Simulation summary

[HSE06] Y₂C (P3̄m1, trigonal), (112̄0)-oriented surface, thickness t = 8.9 Å: work function = 2.84 eV [experiment: Y2C (R-3m): work function = 2.9 eV (polycrystal, photoelectron spectroscopy)]
[LDA] HfNi₂Si₂ (P4/nmm, tetragonal), (100)-oriented surface, thickness t = 3.7 Å (remark: doubtful): density of states within about 0.2 eV of the Fermi level = 0.668 states/eV per atom
[PBEsol] Rb4SSe (R-3m): calculated widest gap near the Fermi level = 1.875 eV, calculated gap between filled and empty levels = 1.875 eV
[PBEsol] PrAgSb₂ (P4/nmm, tetragonal), (101)-oriented surface, thickness t = 4.0 Å: surface energy = 0.94 J/m²
[HSE06] Cd2ZnS2Te (P3m1), (11-20) surface, 6.2 Å film: electron affinity = 3.60 eV
[PBEsol] TaWSi, (010) film, about 9 Å thick ({100} on the underlying tetragonal axes): work function = 4.11 eV
[HSE06] Pt₃Se₄Te₂, vanadium on the Pt site (next to 3 Se and 3 Te) in a sheet, substituted fraction x = 1/9 (remark: doubtful): electron affinity = 4.83 eV
[r2SCAN] Li₃ClI₂ (Imm2, orthorhombic), (100)-oriented surface, thickness t = 4.3 Å: ionization potential = 7.14 eV
[GW (G₀W₀@r2SCAN)] Ca5CoO6 (C2/m), neutral Ca interstitial, 36-atom cell: calculated gap between filled and empty levels = 2.199 eV
[r2SCAN+rVV10] TaW3Se6Te2 (P-6m2): density of states within about 0.4 eV of the Fermi level = 0.210 states/eV per atom
[HSE06] BaCu2Al (R-3m), (11-20) surface, 12.8 Å film (remark: doubtful): density of states within about 0.2 eV of the Fermi level = 0.610 states/eV per atom
[HISS] YScPd₂ (Fm3̄m, cubic), Y(Sc)×, 32-atom simulation cell: density of states within about 0.4 eV of the Fermi level = 0.483 states/eV per atom